With DFT-LDA, we obtain for a nanosheet of 1T-hafnium diselenide (2 monolayers) an ionization potential of 5.56 eV.

With DFT-LDA, we obtain for rutile titanium dioxide [P4_2/mnm] a calculated band gap of 1.89 eV. Experiment gives TiO2 (P42/mnm) a band gap of 3.0 eV (rutile, direct).

With PBE+D3, we obtain for a nanosheet of BiSbSe2Te [R3m] (layer number N = 1) an electron affinity of 4.68 eV.

With GGA-PBE, we obtain for ordered InP0.5Sb0.5 [R3m] a density of states within about 0.4 eV of the Fermi level of 0.080 states/eV per atom, a shear modulus (Hill average) of 22.51 GPa, a Young's modulus (Hill average) of 57.84 GPa, an elastic constant C11 of 77.37 GPa, an elastic constant C12 of 29.94 GPa and an elastic constant C13 of 25.07 GPa.

With GGA-PBEsol, we obtain for Sn substituting for N in Ga2NAs [R3m] (1 in 7) a lattice constant a of 3.653 Å, a lattice constant c of 18.32 Å, a mean distance from the doped site to its 4 nearest neighbours of 2.567 Å and a change in volume per atom of 6.056 %.

Calculations on the (110) facet of lithium metaborate (LiBO2) [I-42d] (7.4-Å-thick slab) with HSE06@PBE yield an electron affinity of 0.83 eV.

Calculations on the (11-20) facet of AlB3N4 [P3m1] (4.1-Å-thick slab) with GGA-PBE yield an electron affinity of 3.53 eV.

With DFT-LDA, we obtain for IrO2 [P42/mnm] a volume of 10.3 Å³/atom. Experiment gives it a volume of 10.68 Å³/atom (diffraction).

With HSE06@PBE, we obtain for the (010) surface of orthorhombic BaCl2 [Pnma] (9.4 Å film) a calculated smallest direct gap of 6.353 eV.

With GGA-PBE, we obtain for the (001) facet of iron diselenide (FeSe2) [Pa-3] (8.6-Å-thick slab) (remark: doubtful) an ionization potential of 4.46 eV.

With GGA-PBE, we obtain for the (100) surface of AuCu [Pmmn] (5.6 Å film) (remark: doubtful: it includes the strain energy of another functional's geometry) a surface energy of 1.13 J/m2.

With PET-OMat-S+D3(BJ) (machine-learned potential), we obtain for the (010) facet of AsCeRh [Pnma] (6.5-Å-thick slab) a surface energy of 1.61 J/m2.

With GGA-PBE, we obtain for the (110) facet of CHfNNb [P4/mmm] (6.7-Å-thick slab) a mean distance to the nearest neighbour of 2.191 Å, a distance between the film's outermost nuclei of 4.750 Å and a shortest distance between two atoms of 2.086 Å.

Calculations on the (001) facet of α-cristobalite-like carbon dioxide [P4_12_12] (8.5-Å-thick slab) with r²SCAN+D3(BJ) yield an electron affinity of 3.10 eV.

With DFT-LDA, we obtain for ordered Cd0.125Hg0.375Zn0.5Se [R3m] a volume of 24.4 Å³/atom.

With rSCAN, we obtain for the (010) facet of ordered GaAs0.5P0.5 [Cm] (11.7-Å-thick slab) (remark: doubtful: it includes the strain energy of another functional's geometry) a surface energy of 0.71 J/m2.